Simulation summary

compound	symmetry	case	functional	remark	result	lab value
PoPBr	P3m1	-	rev-vdW-DF2	-	Hill shear modulus 24.65 GPa; Hill Young's modulus EH 63.09 GPa; elastic stiffness c11 83.59 GPa; elastic stiffness c12 22.26 GPa; elastic stiffness c13 36.07 GPa; elastic stiffness c33 74.18 GPa	-
tetragonal Al4Ni	No. 87	-	LDA	-	average volume per atom 14 Å³ per atom	-
Zr2Ti2Zn	Cmmm	-	GGA-PBEsol	without LO-TO splitting	highest optical phonon frequency at Γ 238 cm^-1	-
tetragonal FeGaMn2	No. 123	-	GGA-PBEsol	-	ΔHf -0.1 eV/atom	-
β-Lu2O7Si2	-	-	GGA-PBEsol	-	elastic-constant Debye temperature TD 464.8 K	-
C10H18Br2N4S2Sn	P-1	-	PET-OMat-S+D3(BJ) (machine-learned potential)	-	lowest zone-center optical phonon frequency (negative if imaginary) 33.41 cm^-1	-
cubic BiSc	No. 198	-	GGA-PBEsol	-	ΔHf -0.6 eV/atom	-
triclinic C2H7N3O2	No. 2	pressure: 2 GPa	HSE06+D3	-	a-axis length 4.137 Å; b 6.195 Å; lattice parameter c 8.275 Å; ρ_calc 1.725 g/cm^3; mean NN distance 1.123 Å; shortest center-to-vertex distance in the N coordination polyhedron 1.028 Å	C2H7N3O2 (P-1): a = 4.345, b = 6.295, c = 8.543 Å (single crystal, 293 K, single-crystal X-ray diffraction, on the paper's own axes)
monoclinic La3Sn2Zn4	No. 12	-	PET-OMat-S (machine-learned potential)	-	ΔHf -0.6 eV/atom	-
hexagonal GeRu3Si2Zr3	No. 189	-	r²SCAN	-	ΔHf -0.9 eV/atom	-
monoclinic Al4As6BIn	No. 8	-	MN15	-	computed band-gap energy 2.4 eV	-
orthorhombic GaIn5P3Sb3	No. 25	-	SevenNet-l3i5 (machine-learned potential)	-	ΔHf -0.2 eV/atom	-